Task: estimate the HSE06@PBE result for Hf₂Sr₂O₅Te in I422, no. 97 (at 2 GPa).
Answer: calculated E_g^dir 2.921 eV

Task: estimate the PBE0@PBE result for cubic ZrBaO₃ in Pm3̄m, no. 221 (+2.4% uniaxial strain along [001]).
Answer: calculated E_g^dir 5.922 eV
Experiment gives unstrained ZrBaO3 (cubic perovskite, Pm-3m) a smallest direct gap of 4.89 eV (UV-visible transmittance).

Task: estimate the HSE06@PBE result for SnBa₂O₄ in I4/mmm, no. 139 (on the lattice of Ba2PbO4).
Answer: calculated E_g^dir 4.164 eV

Task: estimate the DFT (LDA) result for NbCl4 in C2/m (at 2 GPa).
Answer: calculated E_g^dir 0.900 eV

Q: What does HSE06@PBE give for SiWO₅ in I4mm, no. 107?
A: The calculated E_g^dir is 3.509 eV.

Task: estimate the HSE06@PBE result for HfY₂GeO₇ in Cm, no. 8.
Answer: calculated E_g^dir 6.123 eV

Task: estimate the HSE06@PBE result for InAlO3 in P63/mmc (+2% biaxial strain in the (10-10) plane, other dimensions held).
Answer: calculated E_g^dir 3.745 eV

Q: What does PBE0 give for GeIn3SbSe7 in P3m1?
A: The calculated E_g^dir is 1.555 eV.

Q: What does BLYP give for ordered Hf₀.₂₅Zr₀.₇₅O₂ in C2/m, no. 12 (-3% uniaxial strain along [010])?
A: The calculated E_g^dir is 3.688 eV.

Task: estimate the DFT (LDA) result for Sc₂Ge₂Se₂S₃ in P3m1, no. 156 (+1% biaxial strain in the (0001) plane, other dimensions held).
Answer: calculated E_g^dir 0.703 eV

Q: What does DFT (LDA) give for ordered Sc₀.₈Ga₀.₂N in C2/m, no. 12 (-2% biaxial strain in the (100) plane)?
A: The calculated E_g^dir is 1.078 eV.

Q: What does DFT-PBE give for InTe in R3m?
A: The calculated E_g^dir is 0.194 eV.
When InTe (tetragonal TlSe-type, I4/mcm) is measured, the band gap is 0.4 eV (77 K, scanning tunnelling spectroscopy).

Q: What does DFT-PBEsol give for AlBN₂ in P3m1, no. 156?
A: The calculated E_g^dir is 5.006 eV.

Q: What does GW (G₀W₀@PBE) give for Cs₂Se₃ in Cmc2₁, no. 36?
A: The calculated E_g^dir is 1.847 eV.

Task: estimate the TPSS result for β-Si₃N₄.
Answer: calculated E_g^dir 4.702 eV
Measurements on Si3N4 (c (cubic), Fd-3m) find a band gap of 4.8 eV.

Task: estimate the HSE06+D3(BJ) result for AlB₃N₄ in Pmm2, no. 25 (at 1 GPa).
Answer: calculated E_g^dir 4.071 eV